Computed values

Task: estimate the PBEsol result for cubic Rb3NiH6 (Fm-3m).
Answer: DOS near EF (about ±0.2 eV) 0.318 states/eV per atom, G_VRH 10.75 GPa, Young's modulus (Voigt–Reuss–Hill average) 27.44 GPa, elastic stiffness constant C11 35.00 GPa, elastic stiffness constant C12 13.08 GPa and elastic stiffness constant C44 10.62 GPa

Q: What does r2SCAN give for monoclinic V3Rh2 (C2/c)?
A: The cell volume per atom is 13.5 Å3/atom.

Task: estimate the r2SCAN result for trigonal CsCaSbCl6 (P312).
Answer: median optical transition energy 7.919 eV

Q: What does MGGAC give for Li3SO4F (P-43m)?
A: The electron effective mass is 0.72 m0.

When Mn3Sn (P63/mmc) is measured, the ordered moment is 3 μB (for Mn, by neutron diffraction).
Task: estimate the LDA result for hexagonal Mn3Sn (P6_3/mmc).
Answer: DOS near EF (about ±0.2 eV) 1.423 states/eV per atom, spin polarisation in the vicinity of the Fermi level 66.02 %, maximum site-projected spin moment 1.320 Bohr magnetons, magnetocrystalline anisotropy energy (MAE, easy axis positive) -0.131 meV/atom, MAE per unit volume (positive for easy-axis anisotropy) -1.640 MJ/m³ and orbital contribution to the magnetic moment of the most magnetic element 0.003 Bohr magnetons

Q: What does HSE06+BSE give for monoclinic Si2H4O2SSe (Pc)?
A: The binding energy of the first direct exciton is 1.516 eV, the EX (lowest bright state) is 3.653 eV and the index of refraction n at a wavelength of 589 nm accounting for electron-hole attraction is 2.139.

Q: What does CHGNet 0.3.0 (machine-learned potential) give for alpha-AgGaO2 (+0.8% uniaxial strain along [0001])?
A: The elastic strain energy is 0.638 meV/atom and the applied uniaxial stress (σ > 0 for tension) is 2.012 GPa.

Q: What does PET-OMat-S (machine-learned potential) give for hexagonal ScAuNiGa (P6_3mc)?
A: The G_VRH is 43.15 GPa, the Young's modulus (Voigt–Reuss–Hill average) is 115.2 GPa, the elastic stiffness constant C11 is 179.5 GPa, the elastic stiffness constant C12 is 107.9 GPa, the elastic stiffness constant C13 is 72.87 GPa and the elastic stiffness constant C33 is 184.9 GPa.

Task: estimate the PET-OMat-S (machine-learned potential) result for orthorhombic CaPd3Ge (Imma).
Answer: wavenumber of the lowest-lying optical phonon at the Brillouin zone centre (negative if imaginary) 42.74 cm⁻¹

Task: estimate the r2SCAN+rVV10 result for monoclinic As2TeSeBr2 (Pm).
Answer: hole effective mass (harmonic mean over directions) 1.138 m0

Q: What does HSE06 give for AgSbO2 (R-3m)?
A: The enthalpy of formation is -0.04 eV per atom.

Task: estimate the MACE-MPA-0 (machine-learned potential) result for tetragonal Sm2CrMoO8 (I-4m2) (+3% uniaxial strain along [001]).
Answer: elastic strain energy 8.451 meV/atom and applied uniaxial stress (σ > 0 for tension) 5.737 GPa

Task: estimate the rev-vdW-DF2 result for trigonal Mo2VSe2Te4 (P3m1) (+1% biaxial strain in the (0001) plane).
Answer: magnetic moment 0.09 μB/atom

Q: What does r2SCAN give for Ag2HgSiSe2Te2 (Fmm2)?
A: The computed E_gap is 0.16 eV.

Q: What does MACE-MPA-0 (machine-learned potential) give for orthorhombic IrCuAl (Imma)?
A: The G_VRH is 57.30 GPa, the Young's modulus (Voigt–Reuss–Hill average) is 156.5 GPa, the isotropic Poisson ratio (VRH) is 0.365, the longitudinal wave speed cL in a polycrystal is 5.000 km s⁻¹, the aggregate shear-wave velocity VS is 2.303 km s⁻¹ and the elastic Debye temperature θD is 316.9 K.

Task: estimate the MACE-MPA-0 (machine-learned potential) result for Mg6SSeTe4 (P3m1).
Answer: bulk modulus K 41 GPa